rev-vdW-DF2 run on Pt3NiS8 (space group R-3m) finished: V/N = 19 Å3/atom
r²SCAN run on orthorhombic Zr3Co3Zn2Hg (space group #38), -3% (001) biaxial strain (remark: doubtful) finished: V/N = 16 Å3/atom
r²SCAN run on cubic Ba2ZnWO6 (space group #225) finished: V/N = 13 Å3/atom [experiment: volume = 13.37 Å³/atom (diffraction)]
GGA-PBEsol run on monoclinic Ca3V2O8 (space group #5) finished: V/N = 13 Å3/atom
r²SCAN run on tetragonal LaCoAuGa2 (space group #129) finished: V/N = 19 Å3/atom
SevenNet-l3i5 (machine-learned potential) run on monoclinic Ba4ZnCuF12 (space group #12) finished: V/N = 16 Å3/atom
r²SCAN run on orthorhombic BaZnGa2 (space group #63) finished: V/N = 24 Å3/atom
GGA-PBEsol run on ZrTi2MoN4 (space group R3m), -1.5% biaxial strain in the (0001) plane finished: V/N = 10 Å3/atom
PET-OMat-S+D3(BJ) (machine-learned potential) run on triclinic C3H6N8 (space group #2), +2% (001) biaxial strain finished: V/N = 9 Å3/atom [experiment: unstrained C3H6N8 (P-1): volume = 8.57 Å³/atom (150 K, diffraction)]
GFN1-xTB (tight binding) run on SnGe3 (space group I-42d) finished: V/N = 26 Å3/atom
r²SCAN run on trigonal Sc3NiZn2 (space group #164), under 9 GPa pressure finished: V/N = 16 Å3/atom
r²SCAN run on MnOs4Co2Pd (space group I4/mmm) (remark: doubtful: it relaxed to a cell whose proportions differ from the given one's by over 8%) finished: V/N = 13 Å3/atom